LuRhGe (Pnma): calculated and measured properties

Volume: calculated: PBE 18.15 Å³/atom; r2SCAN+rVV10 17.58 Å³/atom; PBEsol 17.42 Å³/atom; r2SCAN 17.79 Å³/atom | expt.: 17.73 Å³/atom (diffraction)